First-principles data

L10 AuPd by r2SCAN → volume per atom 16.2 Å^3/atom
Ge4Sn4S2Te5Se in P2/m, +3% (001) biaxial strain by PET-OMAD-S (machine-learned potential) → volume per atom 26.4 Å^3/atom
In2Co2Y3La in Cm, +2% (001) biaxial strain by PET-OMat-S (machine-learned potential) → volume per atom 25.5 Å^3/atom
Sc2W2BC2 in P1, +0.8% biaxial strain in the (001) plane by r2SCAN → volume per atom 13.5 Å^3/atom
V2Nb2B3 in C2/m by MACE-MPA-0 (machine-learned potential) → volume per atom 12.2 Å^3/atom
CuIr3Zr2Si4 in P-4m2 by optB86b-vdW → volume per atom 15.6 Å^3/atom
C16H2Br2F10N4 in P-1, pressurized to 6 GPa by rVV10 → volume per atom 10.0 Å^3/atom [experiment: C16H2Br2F10N4 (P-1) at ambient pressure: volume 12.45 Å³/atom (100 K, diffraction)]
KCN in R3m, pressurized to 5 GPa by r2SCAN → volume per atom 16.3 Å^3/atom
ST12 Ge, +3% (100) biaxial strain by PBEsol → volume per atom 21.5 Å^3/atom [experiment: unstrained Ge (P43212): volume 20.45 Å³/atom (diffraction)]
AgLi3Cl4 in R3m by HSE06 → volume per atom 22.2 Å^3/atom
ZnSi2O5 in C2/c by MACE-MPA-0 (machine-learned potential) → volume per atom 10.2 Å^3/atom
Zn3Cd3S2Te4 in P3m1 by HSE06 → volume per atom 28.8 Å^3/atom
Nb3HfSi2Ge2 in Pm by MACE-MPA-0 (machine-learned potential) → volume per atom 16.5 Å^3/atom
Tl2ScYSe4 in P2/m by vdW-DF-cx → volume per atom 27.2 Å^3/atom
WSrBa2S6 in C2/m by SG4 → volume per atom 25.7 Å^3/atom
CuYO3 in R-3c by PBEsol → volume per atom 10.5 Å^3/atom